Simulation summary

Q: What does PET-OMat-S+D3(BJ) (machine-learned potential) give for CSi5N8 [I-4]?
A: The bulk modulus is 274 GPa.

Q: What does MACE-MPA-0 (machine-learned potential) give for rhombohedral NiFe [R-3m, rhombohedral] (+2% uniaxial deformation along [11-20])?
A: The energy relative to the unstrained cell is 2.096 meV/atom and the uniaxial stress, positive in tension is 2.760 GPa.

Q: What does PBE+D3(BJ) give for MoSeTe [P-6m2] (+1.5% biaxial strain in the (0001) plane, other dimensions held)?
A: The mean electron effective mass is 0.68 electron masses.

Q: What does r2SCAN meta-GGA give for hexagonal NbSeS [P-6m2, hexagonal] (remark: doubtful)?
A: The density of states within about 0.4 eV of the Fermi level is 0.666 states/eV per atom.

Task: estimate the DFT (PBE) result for TcO3 [Pm-3m] (remark: doubtful).
Answer: volume 13.2 Å³ per atom

Task: estimate the DFT (PBEsol) result for orthorhombic MoW2S9 [Cmmm, orthorhombic] (external pressure of 2 GPa).
Answer: longest distance from W to its first shell of neighbours 2.322 Å and change in volume -2.553 %

Task: estimate the SevenNet-0 (machine-learned potential) result for NiAs-type CrTe ((0001) biaxial strain, ε = -3%).
Answer: volume 22.8 Å³ per atom
When unstrained CrTe (P63/mmc) is measured, the volume is 21.31 Å³/atom (diffraction).

Task: estimate the PET-OMat-S (machine-learned potential) result for SiGe [P3m1] (+2.4% uniaxial strain along [11-20]) (remark: without LO-TO splitting).
Answer: highest zone-center phonon frequency 462 cm⁻¹
As measured, Si0.5Ge0.5 (diamond-type random alloy, Fd-3m) has a highest zone-centre phonon of 490 cm⁻¹ (film, 300 K, Raman scattering).

Q: What does SCAN give for trigonal GaAl3B2N6 [P3m1, trigonal] (external pressure of 12 GPa)?
A: The calculated band gap is 4.33 eV.

Task: estimate the PBE0 result for trigonal W2SeTe3 [P3m1, trigonal].
Answer: calculated smallest direct gap 2.081 eV

Task: estimate the DFT (PBE) result for tetragonal CoNi2Fe [P4/mmm, tetragonal].
Answer: volume 11.1 Å³ per atom

Q: What does SevenNet-l3i5+D3(BJ) (machine-learned potential) give for BiSb3Te6 [R3m]?
A: The formation energy is -0.17 eV per atom.

Task: estimate the MACE-MPA-0 (machine-learned potential) result for orthorhombic SrBaTi2O6 [Amm2, orthorhombic].
Answer: volume 12.9 Å³ per atom

Q: What does MACE-MPA-0+D3(BJ) (machine-learned potential) give for trigonal Te [P3_121, trigonal] (+1.2% uniaxial deformation along [1-100]) (remark: doubtful: it relaxed to a cell whose proportions differ from the given one's by over 8%)?
A: The energy relative to the unstrained cell is 0.278 meV/atom and the uniaxial stress, positive in tension is 0.233 GPa.

Q: What does rigid-ion Morse (force field) give for SnSi2O6 [C2] (remark: doubtful: it relaxed to a cell whose proportions differ from the given one's by over 8%)?
A: The volume is 14.8 Å³ per atom.

Task: estimate the DFT (PBEsol) result for monoclinic SnSi3C4 [Cm, monoclinic].
Answer: hole mass (harmonic mean over directions) 0.668 m_e

Task: estimate the HSE06@PBE result for PbCaZr2O6 [P4/mmm].
Answer: calculated band gap 4.32 eV

Task: estimate the revTPSS result for tetragonal HfZrGe2O8 [I-4, tetragonal] ((001) biaxial strain, ε_∥ = +1.6%, ε_⊥ = 0) (remark: doubtful).
Answer: hole mass (harmonic mean over directions) 3.572 m_e

Task: estimate the r2SCAN meta-GGA result for orthorhombic Pb6C5Ge [Pmm2, orthorhombic].
Answer: volume 20.6 Å³ per atom

Task: estimate the DFT (PBE) result for BaTiO3 [Amm2].
Answer: lattice constant a 3.982 Å, lattice constant b 5.808 Å, lattice constant c 5.860 Å, density 5.715 g/cm³, mean distance to the nearest neighbour 2.069 Å and shortest distance from Ba to its first shell of neighbours 2.792 Å
When it is measured, a = 3.984, b = 5.674, c = 5.692 Å (diffraction, on the paper's own axes). When BaTiO3 (P4mm) is measured, the density is 5.9 g/cm³.

Q: What does MACE-MPA-0 (machine-learned potential) give for rhombohedral CaCo2ZrO6 [R32, rhombohedral]?
A: The volume is 10.5 Å³ per atom.

Q: What does DFT-LDA give for ScTaInC [P3m1] (P3m1 order with 33% unlike pairs)?
A: The density of states within about 0.4 eV of the Fermi level is 0.355 states/eV per atom.

Q: What does rSCAN give for trigonal SiC [P3m1, trigonal]?
A: The density of states within about 0.2 eV of the Fermi level is 0.243 states/eV per atom.

Task: estimate the r2SCAN meta-GGA result for ilmenite CoTiO3.
Answer: net magnetic moment 0.60 μB per atom

Q: What does DFT (PBEsol) give for Ag3Cu3Sn2 [Pmm2] (-3% biaxial strain in the (001) plane) (remark: doubtful: the k-mesh, or the interpolation on it, may be too coarse)?
A: The density of states within about 0.2 eV of the Fermi level is 0.270 states/eV per atom.

Q: What does Stillinger-Weber (force field) give for rhombohedral Cd4ZnSe4Te [R3m, rhombohedral] (+2% strain along [0001], no Poisson relaxation)?
A: The energy relative to the unstrained cell is 3.084 meV/atom and the uniaxial stress, positive in tension is 1.777 GPa.

Task: estimate the DFT (PBE) result for monoclinic In2Ga3Al3N8 [Cm, monoclinic].
Answer: calculated band gap 1.28 eV

Task: estimate the DFT (PBE) result for cotunnite (PbCl2) [Pnma] (+2.25% biaxial strain in the (010) plane) (remark: doubtful).
Answer: mean electron effective mass 0.93 electron masses

Task: estimate the r2SCAN meta-GGA result for orthorhombic In3Sb [Pmm2, orthorhombic].
Answer: density of states within about 0.2 eV of the Fermi level 0.376 states/eV per atom and mean Fermi velocity 8.272 10⁵ m/s

Q: What does GW (G0W0 from PBE) give for rhombohedral GaP [R-3m, rhombohedral] ((11-20) biaxial strain, ε = +2%)?
A: The calculated band gap is 1.05 eV.
In the lab, unstrained GaP (phase not stated) shows a band gap of 2.34 eV (1.6 K, donor-acceptor pair luminescence).

Task: estimate the r2SCAN meta-GGA result for HfZrO4 [P-4m2] (+2.4% biaxial strain in the (001) plane, other dimensions held).
Answer: calculated band gap 4.41 eV

Task: estimate the DFT-LDA result for Ga4P2AsSb [P-42m] (on the lattice of In4P2AsSb).
Answer: calculated band gap 0.00 eV